Calculations on a (010)-oriented surface of Zn6HfSc5 (No. 65) (20.9 Å thick) with mBEEF (remark: doubtful: it includes the strain energy of another functional's geometry) yield a surface energy of 1.42 J/m².
Calculations on NiNb3 (No. 223) with SevenNet-0 (machine-learned potential) yield a volume of 16.6 Å³ per atom.
With HSE06+D3(BJ), we obtain for VIn7Se8 (Cm) (far pair) (remark: doubtful: it includes the strain energy of another functional's geometry) an interaction energy of the pair (negative for attraction) of -0.068 eV.
With HISS, we obtain for a (100)-oriented surface of Pd8Fe2Cr (No. 12) (13.2 Å thick) (remark: not the ground state; doubtful: the run may have ended in a false, metastable or unconverged electronic or spin state) a work function of 4.48 eV.
With r2SCAN+SOC, we obtain for CuLaSTe (No. 14) a volume of 23.8 Å³ per atom. When it is measured, the volume is 23.46 Å³/atom (153 K, diffraction).
Calculations on a (11-20)-oriented surface of Sr2AsI (No. 166) (13.7 Å thick) with PBEsol+D3 yield an ionization energy of 3.18 eV.
Calculations on yttrium on the hafnium site (Y_Hf) (site 2 of 3) in Al2TaHf3C2 (No. 156) (1/12 substitution) with hybrid DFT (HSE06) yield a substitution energy of 1.41 eV.
With DFT (r2SCAN), we obtain for TiRh (P4/mmm) a density of states within about 0.4 eV of the Fermi level of 1.099 states/eV per atom.
Calculations on WMoNb2S6Se2 (No. 1) with r2SCAN-L (remark: doubtful: it includes the strain energy of another functional's geometry) yield a formation energy of -1.00 eV per atom.
Calculations on Sc4O5 (No. 87) with SOGGA11 yield a density of states within about 0.4 eV of the Fermi level of 0.310 states/eV per atom.
With DFT-PBEsol, we obtain for Ba2SrFeO6 (I4/m) a volume of 14.6 Å³ per atom.
With DFT (r2SCAN), we obtain for a neutral potassium self-interstitial (K_i) in IrNiKCl6 (No. 149) (periodic cell with 27 atoms) a largest shift of a host atom of 0.315 Å.
Calculations on Mn substituting for Fe in Fe2CoPt3Ni2 (Pmmm) (1 in 8) with DFT (r2SCAN) yield a density of states within about 0.4 eV of the Fermi level of 0.450 states/eV per atom, a spin polarisation near the Fermi level of -36.54 %, a net spin moment of the cell of 45.09 μB and a largest spin moment on one atom of 3.890 μB.
Calculations on a (11-20)-oriented surface of Fe2LaSi (No. 160) (5.9 Å thick) with PBEsol+DMFT yield a largest lasting moment of a d shell in the paramagnet of 1.675 μB, a largest instantaneous moment of a d shell of 2.278 μB and a mass enhancement of the quasiparticles of 2.792.
Calculations on Pt3NiSi8 (No. 221) with DFT-PBEsol yield a bulk modulus of 155 GPa.
With SOGGA, we obtain for AuIrNb6 (No. 200) a formation energy of -0.29 eV per atom.